compound	space group	system	functional	remark	result	lab value
PtCu6	R-3m	under 2.5 GPa	WC	-	density of states within about 0.2 eV of the Fermi level 0.329 states/eV per atom	-
Ti2CSn MAX phase	-	+1.6% biaxial strain parallel to (0001)	GGA-PBEsol	-	volume 14.9 Å³ per atom	-
zinc-blende GaAs	F-43m	-	GGA-PBE	doubtful: the gap is so narrow that the bands may be crossed or inverted	theoretical smallest direct gap 0.135 eV	band gap = 1.42 eV (sphalerite, 298 K)
Ga2AlBN4	Cm	-	rev-vdW-DF2	-	hole mass (harmonic mean over directions) 0.628 m_e	-
Ge2CO6	C2	+4.5% shear strain between [010] and [100]	GGA-PBEsol	-	mean distance to the nearest neighbour 1.546 Å; shortest distance from O to its first shell of neighbours 1.391 Å; longest distance from O to its first shell of neighbours 1.741 Å	-
Ta3TiVC5	I4mm	-	SCAN	doubtful: it includes the strain energy of another functional's geometry	energy of formation -0.69 eV per atom	-
gray As	R-3m	-	PBE+D3(BJ)	without LO-TO splitting	top optical phonon 238 cm⁻¹	highest zone-centre phonon = 257 cm⁻¹ (A1g mode, crystalline As, Raman spectroscopy)
InGa4As4Sb	R3m	-	GGA-PBEsol	-	volume 25.0 Å³ per atom	-
Ti2NbN3	P-3m1	+2.4% biaxial strain parallel to (0001)	GGA-PBE	-	strain normal to the (0001) plane -2.122 %	-
NbMo	Cmmm	-	GGA-PBE	-	density of states within about 0.2 eV of the Fermi level 0.640 states/eV per atom; mean Fermi velocity 7.487 10⁵ m/s	-
TeMoO6	P2_1/m	-	B3LYP	-	theoretical smallest direct gap 1.359 eV	-
ZrSn2TiO8	I-4	-	rigid-ion Morse (force field)	-	volume 11.2 Å³ per atom	-
Al4TeSe2S	P3m1	sheared by +1.5% between the [1-100] and [0001] axes	PBE+D4	-	energy relative to the unstrained cell 0.170 meV/atom; shear stress 0.154 GPa	-
MnRhCd2	Fm-3m	at 3 GPa	LDA (VWN)	-	density of states within about 0.2 eV of the Fermi level 0.618 states/eV per atom; mean Fermi velocity 4.421 10⁵ m/s; spin polarisation near the Fermi level -31.10 %; largest spin moment on one atom 3.616 μB	-
Si5GeN8	Cc	-	r²SCAN	-	volume 10.7 Å³ per atom	-
Zr2HfCN2	I4/mmm	-	MACE-MPA-0 (machine-learned potential)	-	lowest optical phonon at the zone centre (negative if imaginary) 136.3 cm⁻¹	-
Pb2TiHfO6	P4/mmm	-	SevenNet-l3i5 (machine-learned potential)	-	shear modulus (Hill average) 83.64 GPa; Young's modulus (Hill average) 215.4 GPa; elastic constant C11 281.5 GPa; elastic constant C12 126.9 GPa; elastic constant C13 102.7 GPa; elastic constant C33 295.2 GPa	-
Pb2SeTe	P4mm	+0.5% uniaxial strain along [001]	DFT-LDA	doubtful: the k-points may have missed a band edge, or a crossing of bands	theoretical band gap 0.47 eV	unstrained PbSe0.5Te0.5 (alloy, Fm-3m): band gap = 0.3 eV (300 K, optical gap)
In2CoNiBi2	R3m	+0.75% [0001] uniaxial strain	GGA-PBEsol	-	volume 21.0 Å³ per atom	-
TiNbC2	R-3m	-	GGA-PBE	-	density of states within about 0.2 eV of the Fermi level 0.320 states/eV per atom; mean Fermi velocity 6.074 10⁵ m/s; Drude plasma energy (mean over directions) 5.692 eV; Drude plasma energy (in the basal plane) 5.644 eV; Drude plasma energy (along c) 5.788 eV; resistivity times mean free path, ρλ (mean over directions) 10.02 10⁻¹⁶ Ω m²	-
SnSiGe2	P3m1	P3m1 order with 33% unlike pairs	GGA-PBEsol	-	energy relative to the P3m1 order with 17% unlike pairs 0.278 meV/atom	-
Li3PSeS3	Ama2	-	LAK	doubtful	hole mass (harmonic mean over directions) 1.388 m_e	-
SnBi2Te4	I-4m2	-	GGA-PBEsol	-	energy of formation -0.12 eV per atom	SnBi2Te4 (R-3m): formation enthalpy = -170.5 kJ/mol (298 K, EMF)
alpha-NiS	P63/mmc	-1.5% uniaxial strain along [1-100]	DFT-LDA	-	density of states within about 0.2 eV of the Fermi level 0.594 states/eV per atom; mean Fermi velocity 3.545 10⁵ m/s; energy relative to the unstrained cell 0.797 meV/atom; uniaxial stress, positive in tension -1.521 GPa	-